Simulation summary

crystal & symmetry & system & method & remark & result & expt. \\
\hline
B20 NiSi & P213 & +1.2% uniaxial strain along [111] & r2SCAN & - & mean atomic volume 11.2 Å3/atom & unstrained NiSi (Pnma): volume 12.10 Å³/atom (diffraction) \\
Ag$_2$Sb & Fm$\bar{3}$m & - & PBEsol & - & heat of formation 0.13 eV/atom & - \\
ordered HfS$_{0.5}$Se$_{0.5}$Te & Imm2 & - & N12 & - & mean atomic volume 27.2 Å3/atom & - \\
iron diantimonide & I4/mcm & - & HSE06 & - & lowest q = 0 optical phonon frequency ν$_{opt}$ (minus sign if imaginary) 29.34 cm-1 & - \\
Zr$_3$CaSr$_2$N$_6$ & C2/m & - & HSE06 & - & highest Γ-point phonon frequency of the simulation cell 615.7 cm-1; energy relative to the composition-weighted average of CaZrN$_2$ and SrZrN$_2$ in their R$\bar{3}$m forms 12.70 meV atom⁻¹ & - \\
Si$_2$CGe & R3m & - & PBEsol & - & lowest q = 0 optical phonon frequency ν$_{opt}$ (minus sign if imaginary) 52.13 cm-1 & - \\
Au$_4$ScY & C2/m & - & r2SCAN & - & lowest q = 0 optical phonon frequency ν$_{opt}$ (minus sign if imaginary) 64.75 cm-1 & - \\
ordered AlP$_{0.6}$Sb$_{0.4}$ & R3m & -1.5% biaxial strain in the (10-10) plane & r2SCAN & - & calculated min. direct gap 0.763 eV & - \\
PbCs$_2$Br$_2$At$_2$ & I4/mmm & at 1.5 GPa & PBEsol & doubtful: two programs disagree under PBEsol & orientationally averaged refractive index in the long-wavelength limit 2.186 & - \\
Ga$_2$Ir$_3$RuCa$_4$Si$_2$ & Fmm2 & - & r2SCAN+rVV10 & doubtful: it includes the strain energy of another functional's geometry & heat of formation -0.73 eV/atom & - \\
Sn$_2$InFe$_3$ & P6/mmm & - & MACE-MPA-0 (machine-learned potential) & not the ground state & mean atomic volume 18.1 Å3/atom & - \\
alpha-zinc pyrovanadate & C2/c & -0.5% uniaxial strain along [001] & r2SCAN & - & mean atomic volume 13.1 Å3/atom & unstrained Zn2V2O7 (C2/m): volume 12.71 Å³/atom (diffraction) \\
strontium molybdate & C2/c & - & r2SCAN+D3(BJ)-ATM & - & mean atomic volume 14.4 Å3/atom & SrMoO4 (I41/a): volume 14.55 Å³/atom (diffraction) \\
In$_3$Pd$_2$ & P$\bar{3}$m1 & -1.6% biaxial strain in the (0001) plane & HSE06 & - & calculated band gap 0.00 eV & - \\
TiMgN$_2$ & R$\bar{3}$m & - & PBEsol & - & mean atomic volume 9.7 Å3/atom & - \\
ordered TiSe$_{1.25}$Te$_{0.75}$ & P3m1 & - & BEEF-vdW & - & heat of formation -0.82 eV/atom & - \\